Task: estimate the r2SCAN+D3(BJ) result for monoclinic GaSeI in P2_1/m.
Answer: cell volume per atom 32.4 Å³/atom

Task: estimate the LDA result for γ′-Ni3Al (remark: doubtful).
Answer: cell volume per atom 10.5 Å³/atom

Task: estimate the r2SCAN+SOC result for orthorhombic Ti-Ag-In-Sn compound TiAgInSn in Pmmm.
Answer: cell volume per atom 19.5 Å³/atom

Task: estimate the PBEsol result for orthorhombic Mg-Rh-Zn compound MgRhZn in Amm2 (+3% biaxial strain in the (100) plane, other dimensions held).
Answer: wavenumber of the lowest-lying optical phonon at the Brillouin zone centre (negative if imaginary) 72.84 cm^-1

Q: What does r2SCAN give for rhombohedral Zn3Al2S5Se in R3 (-1.5% biaxial strain in the (0001) plane, other dimensions held)?
A: The mean NN distance is 2.289 angstrom, the shortest S nearest-neighbour distance is 2.256 angstrom and the longest S bond length in the first coordination shell is 2.368 angstrom.

Task: estimate the optPBE-vdW result for BaZn2SiSn in I4mm.
Answer: E_f -0.35 eV/atom

Q: What does PET-OMat-S (machine-learned potential) give for hexagonal tantalum gallium boride Ta2GaB in P6_3/mmc?
A: The isotropic shear modulus μ (Hill approximation) is 103.2 GPa, the VRH-averaged elastic modulus E is 256.6 GPa, the elastic constant C11 is 279.2 GPa, the elastic constant C12 is 101.3 GPa, the elastic constant C13 is 112.8 GPa and the elastic constant C33 is 285.9 GPa.

Q: What does PBEsol+SOC give for rhombohedral Ti-Ta compound TiTa4 in R-3m (-3.6% biaxial strain in the (0001) plane, other dimensions held)?
A: The computed bandgap energy is 0.00 eV.

Q: What does r2SCAN give for CaAlF6 in Fm-3m?
A: The density of electronic states g(E) within roughly 0.2 eV on either side of the Fermi level is 1.404 states/eV per atom.

Task: estimate the HSE06 result for tetragonal calcium iridium nitride CaIrN in P4_2/mmc (remark: doubtful: it relaxed to a cell whose proportions differ from the given one's by over 8%).
Answer: density of electronic states g(E) within roughly 0.2 eV on either side of the Fermi level 0.229 states/eV per atom, isotropic shear modulus μ (Hill approximation) 63.24 GPa, VRH-averaged elastic modulus E 162.7 GPa, elastic constant C11 477.7 GPa, elastic constant C12 56.97 GPa and elastic constant C13 51.31 GPa

Task: estimate the WC result for rhombohedral lithium scandium tantalum oxide LiSc2TaO6 in R3.
Answer: E_f -3.34 eV/atom

Task: estimate the r2SCAN result for triclinic Cd6S2Te3Se in P1 (remark: without LO-TO splitting).
Answer: highest-frequency Γ mode without LO–TO splitting 264 cm^-1

Q: What does PBEsol+D3(BJ) give for BaSbAs in Cmmm (at 4.5 GPa) (remark: doubtful)?
A: The density of electronic states g(E) within roughly 0.2 eV on either side of the Fermi level is 0.303 states/eV per atom.

Task: estimate the HSE06 result for chalcopyrite CuGaS2 (+1.5% biaxial strain in the (001) plane, other dimensions held) (remark: without LO-TO splitting).
Answer: highest-frequency Γ mode without LO–TO splitting 349 cm^-1
As measured, unstrained CuGaS2 (chalcopyrite, I-42d) has a highest zone-centre phonon of 372 cm⁻¹ (Raman spectroscopy).

Task: estimate the r2SCAN result for rhombohedral potassium lanthanum indium bromide KLaIn2Br6 in R3.
Answer: hole eff. mass (directional harmonic avg.) 1.762 m0

Q: What does BEEF-vdW give for W in Pm-3n?
A: The cell volume per atom is 16.4 Å³/atom.
When it is measured, the volume is 16.42 Å³/atom (diffraction).

Q: What does HSE06 give for tetragonal magnesium gallium telluride MgGa2Te4 in I-4?
A: The computed bandgap energy is 2.06 eV.

Q: What does HSE06 give for hexagonal Sc2CAs in P6_3/mmc?
A: The computed bandgap energy is 0.00 eV.

Q: What does rVV10 give for rhombohedral Y-Ir-Ni compound Y2IrNi3 in R-3m?
A: The density of electronic states g(E) within roughly 0.2 eV on either side of the Fermi level is 0.963 states/eV per atom.

Q: What does vdW-DF-cx give for rhombohedral thallium copper indium chloride TlCu2InCl6 in R-3?
A: The electron effective mass is 0.47 m0.

Task: estimate the vdW-DF3-opt2 result for hexagonal nickel tin antimonide Ni2SnSb in P-6m2 (+2.4% biaxial strain in the (0001) plane, other dimensions held).
Answer: density of electronic states g(E) within roughly 0.2 eV on either side of the Fermi level 0.539 states/eV per atom, average Fermi velocity 6.165 10⁵ m/s, strain energy 15.46 meV per atom and mean in-plane normal stress in the tension-positive convention 5.871 GPa

Task: estimate the BEEF-vdW result for cubic beryllium magnesium sulfide BeMg3S4 in P-43m.
Answer: highest Gamma-point phonon wavenumber of the calculated cell 450.6 cm^-1, Poisson's ratio (Voigt–Reuss–Hill average) 0.311, isotropic aggregate V_P 6.806 km s⁻¹, speed of sound (shear waves, polycrystal) 3.568 km s⁻¹ and θ_D from elastic constants 432.4 K

Task: estimate the r2SCAN+D3(BJ) result for orthorhombic In3BP4 in Amm2.
Answer: cell volume per atom 21.6 Å³/atom

Q: What does r2SCAN give for monoclinic lithium iridium oxide Li4IrO4 in C2/m (remark: not the ground state)?
A: The average distance from the Li site to the atoms in its nearest-neighbour shell is 2.166 angstrom.